Calculated properties

- Zr2Co2In (No. 127): PET-OMat-S (machine-learned potential) volume 17.1 Å³ per atom
- LiAgH2F4 (No. 10): PBEsol volume 10.5 Å³ per atom
- Al5InAs3P3 (No. 1): MACE-MPA-0+D3(BJ) (machine-learned potential) volume 22.2 Å³ per atom
- Cd6Se2STe3 (No. 157): Stillinger-Weber (force field) volume 30.2 Å³ per atom
- Al2InB3SbAs5 (No. 8): PET-OMat-S (machine-learned potential) volume 20.3 Å³ per atom
- NiAl3 (R-3m): PET-OMat-S (machine-learned potential) volume 14.5 Å³ per atom
- W2MoSi6 (No. 69): PBE volume 13.6 Å³ per atom
- MoSi3C4 (P3m1): PET-OMAD-S (machine-learned potential) volume 10.9 Å³ per atom
- PtPd3Ni2Si3 (No. 38): PBEsol volume 13.0 Å³ per atom
- beta-Zn2V2O7: PBEsol volume 12.0 Å³ per atom [lab value: volume = 12.71 Å³/atom (diffraction)]
- Ca2TeSe (P4/mmm): PET-MAD-S 1.6 (machine-learned potential) volume 29.5 Å³ per atom
- Ga2TeSe (No. 187): r2SCAN+D4 volume 27.7 Å³ per atom
- ScAuGe (P63mc): MACE-MPA-0 (machine-learned potential) volume 18.9 Å³ per atom [lab value: volume = 18.34 Å³/atom (diffraction)]
- ZrSiO4 (No. 3): PBE+U volume 17.4 Å³ per atom [lab value: ZrSiO4 (I41/amd): volume = 10.97 Å³/atom (diffraction)]
- Fe2PtNi (No. 47): PBE volume 12.7 Å³ per atom
- Pt2SSeTe2 (No. 156): PBEsol volume 21.0 Å³ per atom
- GeSb2Se2Te2 (No. 166): SevenNet-l3i5 (machine-learned potential) volume 27.9 Å³ per atom
- VAlBi (P3112): PET-OMat-S (machine-learned potential) volume 18.7 Å³ per atom
- In9AlGa2N12 (P31m): GFN1-xTB (tight binding) volume 16.1 Å³ per atom
- Pa2SO3 (No. 224): PBEsol volume 15.4 Å³ per atom
- K2Na2OI2 (No. 139): r2SCAN volume 30.9 Å³ per atom
- Sr2TiSnO6 (No. 87): r2SCAN volume 12.6 Å³ per atom
- InN: PET-OMat-S (machine-learned potential) volume 16.1 Å³ per atom [lab value: volume = 15.39 Å³/atom (diffraction)]
- MgZn3O4 (No. 221): PBEsol volume 9.7 Å³ per atom